First-principles data

compound; symmetry; system; theory; result; measured
Zn4S3Se; No. 215; -; PET-OMat-S (machine-learned potential); "mean κ_lat (T = 300 K) 17.36 W/m-K; directionally averaged lattice thermal conductivity at 300 K without isotope scattering 18.51 W/m-K"; -
BeZnS2; P-4m2; -0.5% uniaxial strain along [100]; GGA-PBEsol; "lattice parameter c 5.164 Å; D_calc 3.484 g/cm^3; mean NN distance 2.165 Å; minimum first-shell coordination distance d_min of Be 2.121 Å; longest center-to-vertex distance in the Be coordination polyhedron 2.126 Å; strain averaged over the two transverse directions 0.127 %"; -
CaBe2Sb2; P-3m1; -; PET-MAD-S 1.6 (machine-learned potential); E_f -0.41 eV per atom; -
Cs3KH4; No. 221; -; LDA; atomic volume 26.8 Å^3/atom; -
half-Heusler YNiSb; -; at p = 1 GPa; rSCAN; atomic volume 20.8 Å^3/atom; YNiSb (F-43m) at ambient pressure: volume = 20.96 Å³/atom (diffraction)
Na3As (sodium arsenide); No. 194; -; HSE06@PBE; calculated min. direct gap 0.757 eV; -
Ti3CdC; No. 221; -; GGA-PBEsol; "D(E) averaged from about 0.2 eV below to about 0.2 eV above EF 0.714 states/eV per atom; Voigt–Reuss–Hill shear modulus 108.5 GPa; isotropic Young's modulus in the Voigt–Reuss–Hill (VRH) scheme 264.8 GPa; c11 336.2 GPa; c12 68.26 GPa; c44 94.27 GPa"; -
fcc calcium; -; shear strain of +4.5% between the [001] and [110] directions; MEAM (force field); "E_strain 2.779 meV atom⁻¹; shear stress σs 0.455 GPa"; -
WRuN; R3m; -; GGA-PBEsol; lowest Γ-point phonon frequency excluding acoustic modes (imaginary reported as negative) 146.1 1/cm; -
half-Heusler LuNiSb; No. 216; -; GGA-PBEsol; calculated min. direct gap 1.218 eV; -
PbSnSSe; No. 160; -; PET-OMAD-S (machine-learned potential); "c44 44.66 GPa; Poisson's ratio νH in the Hill approximation 0.298; polycrystalline longitudinal sound velocity 3.498 km s⁻¹; polycrystalline transverse sound velocity 1.877 km s⁻¹; elastic Debye temperature θD 210.7 K"; -
beta-brass (CuZn); -; (111) biaxial strain, ε = +1%; r²SCAN; lowest Γ-point phonon frequency excluding acoustic modes (imaginary reported as negative) 196.6 1/cm; -